{"compound": "Ba2ZnN2", "space_group": "I4/mmm, No. 139", "method": "r2SCAN", "volume per atom [Å³/atom]": 22.5, "experiment": "volume = 22.51 Å³/atom (diffraction)"}
{"compound": "AgWO4", "space_group": "P-1, No. 2", "method": "r2SCAN+U", "density [g cm⁻³]": 7.69, "signed distance to the hull of all other phases (positive above) [meV atom⁻¹]": 23}
{"compound": "Sc3Se2", "space_group": "Pnma, No. 62", "method": "r2SCAN", "magnetic moment [μ_B/atom]": 0.00}
{"compound": "RbAl(SO4)2", "space_group": "P-3", "method": "r2SCAN", "density [g cm⁻³]": 3.10, "signed distance to the hull of all other phases (positive above) [meV atom⁻¹]": -40, "cohesive energy of the solid [eV atom⁻¹]": 4.81}
{"compound": "NaCaP", "space_group": "F-43m, No. 216", "method": "diffusion Monte Carlo on cohesion (with LDA's fixed nodes, against r2SCAN)", "ΔE_coh (DMC − DFT) [eV atom⁻¹]": -0.14}
{"compound": "Li2SiO3 (dilithium metasilicate)", "space_group": "Cmc2_1, No. 36", "method": "HSE06", "computed energy gap [eV]": 7.23}
{"compound": "MgTiNi", "space_group": "P4/nmm, No. 129", "system": "temperature: 300", "method": "r2SCAN", "four-phonon contribution to the total scattering rate of heat-carrying phonons at 300 K (BTE, r2SCAN) [%]": 7.0, "phonon mean free path at 50% cumulative lattice thermal conductivity at 300 K (BTE, r2SCAN) [nm]": 7.2}
{"compound": "KGe2N3", "space_group": "Cmc2_1, No. 36", "method": "HSE06", "computed E_g^dir [eV]": 3.25, "computed band gap with SOC [eV]": 3.25}